Simulation summary

WSSe, sheet, +2.4% biaxial strain in its plane / DFT (PBEsol) (remark: without LO-TO splitting) / top optical phonon: 409 cm-1
CdZn5Se6 in #156, same cell size and shape as CdZn5S6 / PBEsol0 / calculated smallest direct gap: 3.273 eV; vs expt.: unstrained CdZn5Se6 (alloy, F-43m): band gap 2.43 eV (295 K, free-exciton photoluminescence)
In2PSb in #156, +1% strain applied along the [0001] axis / MS2 / calculated band gap: 0.00 eV
Tm2Ni3B6 in #65 / DFT (PBE) / volume: 10.3 Å³/atom
melilite-type Ba2CdGe2O7 / r2SCAN meta-GGA / hole mass (harmonic mean over directions): 2.882 m_e
SnHgS2 in #187 / vdW-DF2 / energy of formation: -0.30 eV/atom
PaIr3 in Pm-3m, +1.2% biaxial strain in the (001) plane / r2SCAN meta-GGA / density of states within about 0.2 eV of the Fermi level: 0.453 states/eV per atom / mean Fermi velocity: 6.468 10⁵ m/s / energy relative to the unstrained cell: 6.697 meV/atom / mean in-plane stress, positive in tension: 5.239 GPa
CoNi2Cu3 in #47, -2% strain applied along the [010] axis / DFT (PBE) / density of states within about 0.2 eV of the Fermi level: 0.804 states/eV per atom / spin polarisation near the Fermi level: -56.52 % / largest spin moment on one atom: 1.737 μB / energy relative to the unstrained cell: 1.486 meV/atom / uniaxial stress, positive in tension: -1.974 GPa
WTeO6 in #123 / PET-OMat-S (machine-learned potential) / shear modulus (Hill average): 131.2 GPa / Young's modulus (Hill average): 317.3 GPa / elastic constant C11: 562.1 GPa / elastic constant C12: -4.70 GPa / elastic constant C13: -2.36 GPa / elastic constant C33: 533.2 GPa
W2Mo2SeS7 in #8 / GFN1-xTB (tight binding) / bulk modulus: 58 GPa
21R-SiC / DFT (PBEsol) / calculated smallest direct gap: 2.836 eV; vs expt.: SiC (3C, F-43m): smallest direct gap 6.0 eV (298 K)
MgZnPI in #156, at 4 GPa / DFT (PBEsol) / lattice constant a: 4.173 Å / lattice constant c: 6.600 Å / density: 4.131 g/cm³ / mean distance to the nearest neighbour: 2.399 Å / shortest distance from Zn to its first shell of neighbours: 2.208 Å / longest distance from Zn to its first shell of neighbours: 2.208 Å